Crystal & Symmetry & Case & Functional & Remark & Result & experiment \\
\hline
TaNb2N3 & P4/mmm & - & r²SCAN & - & lowest optical phonon at the zone centre (negative if imaginary) 139.3 cm⁻¹ & - \\
trigonal VPbAsO$_{6}$ & P312 & - & PBEsol & without LO-TO splitting & highest zone-center phonon frequency 703 cm⁻¹ & - \\
tetragonal Cu$_{3}$Ir & I4/mmm & - & PET-MAD-S 1.6 (machine-learned potential) & - & volume 12.3 Å³ per atom & - \\
trigonal Sn$_{2}$ZrS$_{2}$Se$_{4}$ & P3m1 & +2.4% [0001] uniaxial strain, lateral dimensions fixed & HSE06+D3(BJ) & - & lowest optical phonon at the zone centre (negative if imaginary) 21.54 cm⁻¹ & - \\
tetragonal In$_{3}$Nb & I4/mmm & - & r2SCAN+SOC & - & density of states within about 0.2 eV of the Fermi level 0.169 states/eV per atom & - \\
tetragonal TiHfN$_{2}$O & I4mm & biaxial ε$_{∥}$ = +1.6%, (110) plane & PBEsol & without LO-TO splitting & highest zone-center phonon frequency 767 cm⁻¹ & - \\
rhombohedral ZnMgO$_{2}$ & R$\bar{3}$m & - & HSE06 & - & calculated smallest direct gap 4.776 eV & ZnMgO2 (alloy, P63mc): band gap 4.5 eV (film) \\
tetragonal Al$_{4}$GaN$_{2}$P$_{3}$ & I$\bar{4}$m2 & biaxial ε$_{∥}$ = -3.6%, (001) plane & PBEsol & - & energy relative to the unstrained cell 20.68 meV/atom; mean in-plane stress, positive in tension -6.061 GPa & - \\